crystal, symmetry, method, volume per atom [Å^3/atom], lab value
C2H6N2O2, "P21/c, monoclinic", r2SCAN+rVV10, 8, "volume 8.68 Å³/atom (110 K, diffraction)"
Ta3GaC, "Cmcm, orthorhombic", r2SCAN, 15, -
Ac2GeTe, "R-3m, rhombohedral", r2SCAN+rVV10, 36, -
SrInGe, "P63/mmc, hexagonal", r2SCAN, 28, -
GeNbS3, "Pnma, orthorhombic", r2SCAN+rVV10, 22, -
AgAl2Te3I, Cm, r2SCAN+rVV10, 33, -
Ra2SiSe2S2, P21/m, r2SCAN+rVV10, 30, -
LiSc2Cl6, R3, r2SCAN, 23, -
Tl2(SeH)Cl, "P21/m, monoclinic", r2SCAN+rVV10, 26, -
HfMoZn4, "F-43m, cubic", r2SCAN, 15, -
Y3Mg3PdCuGa, "P-6, hexagonal", r2SCAN, 22, -
YAu3Ga3, "P21/m, monoclinic", r2SCAN, 19, -
La4ZnIn2, "R-3m, rhombohedral", r2SCAN, 33, -
DyCu(TeO3)2Cl, "P21/c, monoclinic", r2SCAN, 16, "volume 16.48 Å³/atom (293 K, diffraction)"
NiAl2S4, "R-3m, rhombohedral", r2SCAN+rVV10, 19, -
Sc2NTe, "R-3m, rhombohedral", r2SCAN, 17, -
BaRhInGe, "P4/nmm, tetragonal", r2SCAN, 27, -
C10H15Cl2CrO, "P-1, triclinic", r2SCAN+rVV10, 10, -
Ga6SnTe10, "C2, monoclinic", r2SCAN+rVV10, 32, -
Cr4Mn5, "I4/mmm, tetragonal", r2SCAN, 14, -
CsK3Bi2O5, "Cm, monoclinic", r2SCAN, 23, -
RhAu3Zn7, "Cmcm, orthorhombic", r2SCAN, 15, -
Li3AgPu2S6, "C2/m, monoclinic", r2SCAN, 20, -
Ca2CeH8, "Immm, orthorhombic", r2SCAN, 10, -
Ba2CaNpO6, P21/c, r2SCAN+U, 16, -
Na3Ce2HfS6, "C2/m, monoclinic", r2SCAN, 23, -
Mn5ZnGa4, "P4/mmm, tetragonal", r2SCAN, 14, -
AgTeO4, "Cccm, orthorhombic", r2SCAN, 15, -
PdAg2Zn6, "P-62m, hexagonal", r2SCAN, 15, -
Ca2Ru2Ga3, "C2/m, monoclinic", r2SCAN, 20, -
Pb2In3SbS8, "R3m, rhombohedral", r2SCAN+rVV10, 27, -
Fe9ZnGe2, "I4/mmm, tetragonal", r2SCAN, 12, -